Simulation summary

TaC (10$\bar{1}$2) surface [P6$_3$/mmc] by r²SCAN → specific surface energy 2.68 J/m² [measured: TaC (phase not stated): mean surface energy = 1.29 J/m² (1373 K)]
HfTi$_2$TaN$_4$ [P6$_3$/mmc] by r²SCAN → mass density 10.30 g/cm^3, signed distance to the hull of all other phases (positive above) 68 meV atom⁻¹, atomization energy per atom 7.08 eV atom⁻¹, DOS at the Fermi level 0.46 per eV per atom
LiGaTiGeO$_6$ [Cm] by r²SCAN → K$_0$ 164 GPa
SrPdO$_3$ [Pnma] by r2SCAN+rVV10, without spin-orbit coupling, over all directions → conduction-band effective mass 1.89 m_0
TiSe [P63/mmc] by r²SCAN → K$_0$ 109 GPa
CaAl$_3$ [Pm$\bar{3}$m] by r²SCAN → width of the photon-energy range with indefinite permittivity 0.00 eV, CIELAB chroma 3, lightness in CIE L*a*b* colour space 91, a* value -3, CIELAB b* -1, smallest eigenvalue of the plasma frequency tensor 6.19 eV
WReSi$_2$ (20$\bar{2}$3) surface [P$\bar{6}$m2] by r²SCAN → specific surface energy 2.53 J/m²
MgZnSiO$_4$ (101) surface [Pnma] by r²SCAN → specific surface energy 1.37 J/m²
LiBaSn [P6$_3$/mmc] by r²SCAN → cell volume per atom 33.4 A^3/atom
Mg$_3$Ir$_2$ [I4/mmm] by PBEsol → ΔH$_f$ -0.22 eV atom⁻¹
K$_5$NaNi$_4$O$_8$ [Amm2] by r2SCAN+U (remark: the magnetic order is undecided) → magnetic moment per atom 0.11 Bohr magnetons per atom
Ti$_2$O$_3$ [C2/m] by r²SCAN → cell volume per atom 10.5 A^3/atom [measured: Ti2O3 (R-3c): volume = 10.44 Å³/atom (diffraction)]
Fe$_6$Ge$_{16}$Si$_3$ [R$\bar{3}$m] by r²SCAN → mass density 5.63 g/cm^3, signed distance to the hull of all other phases (positive above) 92 meV atom⁻¹, atomization energy per atom 4.16 eV atom⁻¹, DOS at the Fermi level 0.17 per eV per atom
KCu2ScB2S6 [P-3] by HSE06 → magnetic moment per atom 0.00 Bohr magnetons per atom
Mg$_2$Rh$_3$Al$_5$ [R$\bar{3}$m] by r²SCAN → mass density 5.66 g/cm^3, signed distance to the hull of all other phases (positive above) 106 meV atom⁻¹, atomization energy per atom 4.43 eV atom⁻¹, DOS at the Fermi level 0.26 per eV per atom
ZnGeTeO$_6$ [P312] by DD-r2SCANH with spin-orbit coupling → energy by which the lowest direct gap exceeds the band gap with the DD-r2SCANH functional 0.07 eV